Calculated properties

1. tetragonal Al1 In1 N3 Sc1 [I4mm], uniaxially strained by +2% along [110], zero transverse strain: DFT-PBEsol E_strain 4.021 meV/atom, σ (uniaxial, tension positive) 5.976 GPa
2. tetragonal La2 Na2 O10 Ti3 [I4/mmm], (001) plane strained biaxially by +4.5%: PET-OMAD-S (machine-learned potential) atomic volume 13.0 Å³/atom [lab value: unstrained La2 Na2 O10 Ti3 (I4/mmm): volume = 12.36 Å³/atom (diffraction)]
3. monoclinic As6 Mo2 Ta1 W1 [Cm], +1.5% [010] uniaxial strain: DFT-PBEsol distance from tungsten to the furthest atom in its first coordination sphere 2.564 angstrom, ⟨ε_⊥⟩ -0.478 %
4. PtSn2 [P31m]: DFT-r2SCAN density of electronic states g(E) within roughly 0.4 eV on either side of the Fermi level 0.444 states/eV per atom
5. monoclinic N3 Sc2 Y1 [C2/m]: DFT-PBE crystal density 4.848 g/cc, average nearest-neighbor distance ⟨d_NN⟩ 2.295 angstrom, lattice parameter along the a axis 17.10 angstrom, lattice parameter b 3.292 angstrom, cell parameter along the c axis 5.702 angstrom, β angle of the conventional unit cell 109.5 deg
6. orthorhombic Na2 S3 [Cmc2_1]: HSE06@PBE computed smallest valence-to-conduction band gap at the same k-point 2.267 eV
7. trigonal Hf1 N3 Ti2 [P-3m1], (11-20) plane strained biaxially by -0.8%: DFT-PBEsol E_strain 2.492 meV/atom, ⟨σ_∥⟩ (tension positive) -4.885 GPa
8. tetragonal Fe1 Ir1 Re1 Ti1 [P4mm]: TPSS density of electronic states g(E) within roughly 0.2 eV on either side of the Fermi level 0.662 states/eV per atom, average Fermi velocity 3.056 10⁵ m/s, spin polarization near the Fermi level -26.28 %, maximum local spin moment 1.617 μB